With N12-SX, we obtain for AuCaSrSb (No. 216) a volume per atom of 28.5 A^3/atom.
Calculations on TaBa2RbO5 (No. 71) (using the RbSr2TaO5 cell parameters) with r2SCAN yield a static εr of 25.5.
With PBEsol, we obtain for Zn5PdNi (No. 123) (remark: without LO-TO splitting) a highest Γ-point phonon frequency of 271 cm^-1.
Calculations on Sn3Si7 (No. 44) with PET-MAD-S 1.6 (machine-learned potential) yield a softest optical mode frequency at q = 0 (negative if unstable) of 50.58 cm^-1.
With HSE06, we obtain for Na2CsSbSe3S (No. 8) (remark: doubtful: it includes the strain energy of another functional's geometry) a ΔH_mix relative to CsNa2SbSe4 (I-42m) and CsNa2SbS4 (I-42m) of 1.554 meV/atom.
With HSE06, we obtain for TiBi2PbO6 (No. 146) a calculated energy band gap of 3.24 eV.
With r2SCAN, we obtain for Zn4HgCdS2Te4 (No. 21) an electron band mass of 0.10 m_0.
With optB88-vdW, we obtain for Cu4PdSr (No. 187) (remark: doubtful: it includes the strain energy of another functional's geometry) a formation enthalpy of -0.26 eV per atom.
Calculations on Ba2AgAuO4 (C2/m) with CAM-B3LYP yield a volume per atom of 18.1 A^3/atom.
With optPBE-vdW, we obtain for CoMnFe2Sr2Si4 (No. 21) a DOS near EF (about ±0.4 eV) of 0.831 states/eV per atom, a spin polarisation near the Fermi level of -20.45 % and a highest spin magnetic moment among all atomic sites of 1.518 μ_B.
Calculations on HfZrSnTe6 (P3m1) with LDA yield a formation enthalpy of -0.59 eV per atom.
With SOGGA11, we obtain for Na2CsSbSe2S2 (No. 42) a direction-averaged optical dielectric constant of 3.704 and a directionally averaged long-wavelength refractive index of 1.924.
Calculations on ZnCdSi2P4 (No. 82) with PBEsol yield a volume per atom of 19.8 A^3/atom.
In the lab, unstrained Ca2CuO3 (Immm) shows a volume of 12.56 Å³/atom (diffraction). With HSE06, we obtain for Ca2CuO3 (Immm) (+0.5% uniaxial strain along [001]) a volume per atom of 12.5 A^3/atom.
With Stillinger-Weber (force field), we obtain for Cd3Hg2S4Te (R3m) (remark: without LO-TO splitting) a highest Γ-point phonon frequency of 372 cm^-1.
Calculations on Co2YSi2 (No. 139) (using the CaCo2Si2 cell parameters) with HSE06 (remark: without LO-TO splitting) yield a highest Γ-point phonon frequency of 409 cm^-1.